DFT results

1. trigonal In$_{4}$NP$_{2}$Sb (space group P3m1, No. 156), ordered P3m1 structure with 40% unlike-atom pairs: DFT-r2SCAN atomic volume 25.1 Å^3/atom
2. rhombohedral Ga$_{6}$AuAg$_{2}$Ni$_{3}$Pd$_{3}$ (space group R3, No. 146): vdW-DF2 computed band-gap energy 0.00 eV
3. rhombohedral S (space group R-3m, No. 166): rev-vdW-DF2 computed band-gap energy 0.00 eV [experiment: S (orthorhombic, Fddd): band gap 2.6 eV]
4. tetragonal Cu$_{2}$NiTaTi (space group P4/nmm, No. 129), biaxially strained by -1.2% in the (110) plane: BLYP atomic volume 14.2 Å^3/atom
5. tetragonal Al$_{5}$Ni$_{3}$PtCo (space group P4mm, No. 99), ordered P4mm structure with 9% unlike-atom pairs: DFT-r2SCAN mean density of states in a window of roughly ±0.4 eV centred on E$_{F}$ 0.393 states/eV per atom, spin polarization near the Fermi level 2.65 %, maximum local spin moment 0.857 Bohr magnetons, energy per atom referenced to the P4mm-ordered phase with 18% unlike pairs -11.38 meV per atom
6. triclinic Zn$_{3}$Mg$_{2}$S$_{2}$O$_{3}$ (space group P1, No. 1): DFT-HSE06 computed minimum direct energy gap 2.961 eV
7. rhombohedral Cr$_{2}$Sr$_{3}$O$_{8}$ (space group R-3m, No. 166): DFT-PBEsol atomic volume 13.6 Å^3/atom [experiment: volume 13.89 Å³/atom (diffraction)]
8. tetragonal CoRh$_{5}$ (space group P4/mmm, No. 123): DFT-r2SCAN (remark: doubtful) mean density of states in a window of roughly ±0.4 eV centred on E$_{F}$ 1.232 states/eV per atom, maximum local spin moment 2.109 Bohr magnetons
9. tetragonal PbBaTe$_{2}$ (space group P4/mmm, No. 123): DFT (LDA) atomic volume 36.8 Å^3/atom
10. ZrRuCoMg (space group F-43m): PBEsol+DMFT largest long-lived d-shell local moment in the paramagnetic state 0.187 Bohr magnetons, max. d-shell μ$_{inst}$ 1.414 Bohr magnetons, QP mass enhancement 1.235
11. tetragonal CdAu$_{2}$GeS$_{4}$ (space group I-42m, No. 121), cell parameters taken from Ag$_{2}$CdGeS$_{4}$: B1WC computed band-gap energy 0.36 eV
12. La3Y2ScO9 (space group P3m1): BEEF-vdW (remark: doubtful: it includes the strain energy of another functional's geometry) formation enthalpy -3.47 eV/atom
13. CaSiCl6 (space group Fm-3m): DFT-PBEsol computed band-gap energy 2.35 eV
14. hexagonal Zr$_{5}$HfN$_{6}$ (space group P-62m, No. 189), cell parameters taken from HfZr$_{5}$O$_{6}$: DFT-PBEsol incompressibility 236 GPa
15. tetragonal Hf$_{2}$N (space group P4$_{2}$/mnm, No. 136): WC formation enthalpy -1.50 eV/atom
16. orthorhombic AlIn$_{2}$AsSb$_{2}$ (space group F222, No. 22): DFT-PBEsol mean density of states in a window of roughly ±0.2 eV centred on E$_{F}$ 0.395 states/eV per atom
17. tetragonal Ca$_{4}$AsS$_{2}$Cl (space group I4/mmm, No. 139): DFT-HSE06 computed minimum direct energy gap 2.296 eV, G$_{H}$ 34.52 GPa, E$_{VRH}$ 84.03 GPa, elastic stiffness coefficient c$_{11}$ 118.0 GPa, elastic stiffness coefficient c$_{12}$ 21.29 GPa, elastic stiffness coefficient c$_{13}$ 20.44 GPa
18. tetragonal CoRhCaP$_{2}$ (space group I-4m2, No. 119), external pressure of 16 GPa: DFT-HSE06 mean density of states in a window of roughly ±0.2 eV centred on E$_{F}$ 0.241 states/eV per atom, spin polarization near the Fermi level 13.97 %, maximum local spin moment 1.125 Bohr magnetons
19. tetragonal Co$_{2}$Ru$_{3}$ (space group I4/mmm, No. 139): HSEsol computed band-gap energy 0.00 eV
20. monoclinic VCaRbI$_{2}$Cl$_{4}$ (space group C2, No. 5), ferromagnetic (110) planes stacked antiferromagnetically: DFT-PBEsol net spin moment 0.00 Bohr magnetons per atom
21. rock salt NbC, biaxially strained by +1.6% in the (110) plane: SCAN mean density of states in a window of roughly ±0.2 eV centred on E$_{F}$ 0.362 states/eV per atom, Fermi-surface average of v$_{F}$ 8.155 10⁵ m/s
22. monoclinic CoFCl (space group P2$_{1}$/m, No. 11), UUDD spin arrangement: B3PW91 net spin moment 0.00 Bohr magnetons per atom
23. 6H-SiC, sheared by +3.6% between the [11-20] and [1-100] axes: PET-OMAD-S (machine-learned potential) energy relative to the unstrained structure 7.365 meV per atom, shearing stress 6.354 GPa
24. Ti3MoIr2 (space group P-3m1): DFT-PBEsol atomic volume 14.6 Å^3/atom
25. tetragonal Cr$_{2}$ScSi$_{2}$ (space group I4/mmm, No. 139): DFT-PBEsol (remark: not the ground state) formation enthalpy -0.43 eV/atom
26. tetragonal Co$_{3}$FeTi$_{4}$ (space group P4/mmm, No. 123): EAM (force field) incompressibility 132 GPa
27. rhombohedral Zn$_{6}$MgTe$_{7}$ (space group R3m, No. 160), biaxially strained by +0.75% in the (11-20) plane: DFT-r2SCAN atomic volume 29.5 Å^3/atom
28. monoclinic C$_{10}$H$_{10}$Fe (space group P2$_{1}$/c, No. 14), external pressure of 1 GPa: rVV10 min. optical phonon freq. at Γ (imag. as negative) 53.64 cm-1
29. tetragonal Ni$_{6}$FeSb (space group P4/mmm, No. 123): DFT (LDA) mean density of states in a window of roughly ±0.2 eV centred on E$_{F}$ 0.757 states/eV per atom, spin polarization near the Fermi level -46.13 %, maximum local spin moment 2.821 Bohr magnetons
30. hexagonal MoTaS$_{4}$ (space group P-6m2, No. 187): rev-vdW-DF2 mean density of states in a window of roughly ±0.2 eV centred on E$_{F}$ 0.411 states/eV per atom
31. SiSe2 (space group Ibam), +1.5% uniaxial strain along [100]: DFT (LDA) directionally averaged hole effective mass (harmonic mean) 1.515 mₑ
32. Zn2SSe (space group Pmn21): Stillinger-Weber (force field) ΔE relative to the Pm configuration -1.158 meV per atom